Calculated properties

Crystal, Space group, Case, Functional, Remark, Result, experiment
Sn2Ge3SiN8, "Pm, monoclinic", -, PET-MAD-S 1.6 (machine-learned potential), -, polycrystalline shear modulus in the Voigt-Reuss-Hill approximation 64.09 GPa; VRH Young's modulus 167.2 GPa; Poisson's ratio νH in the Hill approximation 0.305; calculated Vickers hardness (empirical relation) 9.678 GPa; longitudinal acoustic velocity (polycrystalline average) 6.546 km/s; transverse sound velocity vt of the polycrystalline aggregate 3.470 km/s, -
rock-salt InP, Fm-3m, -, MACE-MPA-0 (machine-learned potential), -, polycrystalline shear modulus in the Voigt-Reuss-Hill approximation 36.61 GPa; VRH Young's modulus 95.50 GPa; single-crystal elastic constant C11 146.0 GPa; single-crystal elastic constant C12 48.99 GPa; single-crystal elastic constant C44 30.30 GPa; Poisson's ratio νH in the Hill approximation 0.304, "InP (zincblende, F-43m): shear modulus = 36.5 GPa (isotropic polycrystal average), Young's modulus = 93.8 GPa (isotropic polycrystal average), Poisson's ratio = 0.369 (300 K, stress and strain within {111} plane; derived from measured elastic constants, ultrasonic wave velocity)"
trigonal trimagnesium dibismuthide, -, -, DFT-PBEsol, -, polycrystalline shear modulus in the Voigt-Reuss-Hill approximation 15.93 GPa; VRH Young's modulus 42.23 GPa; single-crystal elastic constant C11 64.25 GPa; single-crystal elastic constant C12 35.51 GPa; single-crystal elastic constant C13 22.51 GPa; single-crystal elastic constant C33 73.04 GPa, "shear modulus = 13.4 GPa (resonant ultrasound spectroscopy), Young's modulus = 36 GPa (by resonant ultrasound spectroscopy)"
GeSn2N4, "R3m, rhombohedral", -, SevenNet-0 (machine-learned potential), -, polycrystalline shear modulus in the Voigt-Reuss-Hill approximation 74.83 GPa; VRH Young's modulus 194.3 GPa; single-crystal elastic constant C11 277.6 GPa; single-crystal elastic constant C12 108.1 GPa; single-crystal elastic constant C13 93.88 GPa; single-crystal elastic constant C33 297.5 GPa, -
NiCoAl5, "R3m, rhombohedral", -, PET-OMat-S (machine-learned potential), -, polycrystalline shear modulus in the Voigt-Reuss-Hill approximation 33.82 GPa; VRH Young's modulus 91.83 GPa; single-crystal elastic constant C11 160.6 GPa; single-crystal elastic constant C12 82.63 GPa; single-crystal elastic constant C13 81.30 GPa; single-crystal elastic constant C33 155.2 GPa, -
InB2AlN4, "P-4m2, tetragonal", -, PET-OMat-S (machine-learned potential), -, polycrystalline shear modulus in the Voigt-Reuss-Hill approximation 134.6 GPa; VRH Young's modulus 336.5 GPa; single-crystal elastic constant C11 435.0 GPa; single-crystal elastic constant C12 60.25 GPa; single-crystal elastic constant C13 152.2 GPa; single-crystal elastic constant C33 429.9 GPa, -
gold, -, -, SevenNet-0 (machine-learned potential), -, polycrystalline shear modulus in the Voigt-Reuss-Hill approximation 7.97 GPa; VRH Young's modulus 23.45 GPa; single-crystal elastic constant C11 143.6 GPa; single-crystal elastic constant C12 130.3 GPa; single-crystal elastic constant C44 9.01 GPa; Poisson's ratio νH in the Hill approximation 0.471, "shear modulus = 28.2 GPa (polycrystal), Young's modulus = 79 GPa (fcc, 293 K, annealed), C11 = 186 GPa (fcc, single crystal, 298 K), C12 = 163.8 GPa (fcc, single crystal, 298 K, adiabatic), C44 = 42 GPa (fcc, 298 K), Poisson's ratio = 0.42 (hard drawn)"
Cd5HgS5Se, "P31m, trigonal", -, DFT-PBEsol, -, polycrystalline shear modulus in the Voigt-Reuss-Hill approximation 16.66 GPa; VRH Young's modulus 45.69 GPa; single-crystal elastic constant C11 82.89 GPa; single-crystal elastic constant C12 50.87 GPa; single-crystal elastic constant C13 43.38 GPa, -
SnSiC2, "P3m1, trigonal", "P3m1 site ordering, fraction of unlike pairs = 38%", PET-OMAD-S+D3(BJ) (machine-learned potential), -, polycrystalline shear modulus in the Voigt-Reuss-Hill approximation 108.0 GPa; VRH Young's modulus 267.6 GPa; single-crystal elastic constant C11 322.6 GPa; single-crystal elastic constant C12 103.0 GPa; single-crystal elastic constant C13 70.44 GPa; single-crystal elastic constant C33 405.1 GPa, -
CdHgS2, "P-4m2, tetragonal", -, PET-OMat-S (machine-learned potential), -, polycrystalline shear modulus in the Voigt-Reuss-Hill approximation 17.11 GPa; VRH Young's modulus 46.16 GPa; single-crystal elastic constant C11 79.95 GPa; single-crystal elastic constant C12 28.44 GPa; single-crystal elastic constant C13 44.59 GPa; single-crystal elastic constant C33 63.36 GPa, -
lanthanum aluminium oxide, "Imma, orthorhombic", -, DFT-PBEsol, doubtful, polycrystalline shear modulus in the Voigt-Reuss-Hill approximation 81.59 GPa; VRH Young's modulus 214.9 GPa, -
diamond-cubic Ge, Fd-3m, -, DFT-PBEsol, -, polycrystalline shear modulus in the Voigt-Reuss-Hill approximation 47.89 GPa; VRH Young's modulus 116.3 GPa; single-crystal elastic constant C11 115.0 GPa; single-crystal elastic constant C12 44.22 GPa; single-crystal elastic constant C44 58.65 GPa; Poisson's ratio νH in the Hill approximation 0.214, "shear modulus = 54.5 GPa (isotropic aggregate from single-crystal data), Young's modulus = 132 GPa, C11 = 128.5 GPa, C12 = 48.3 GPa (single crystal, 298 K, adiabatic), C44 = 67 GPa (cubic, single crystal, 298 K, adiabatic), Poisson's ratio = 0.207 (isotropic average of measured elastic constants)"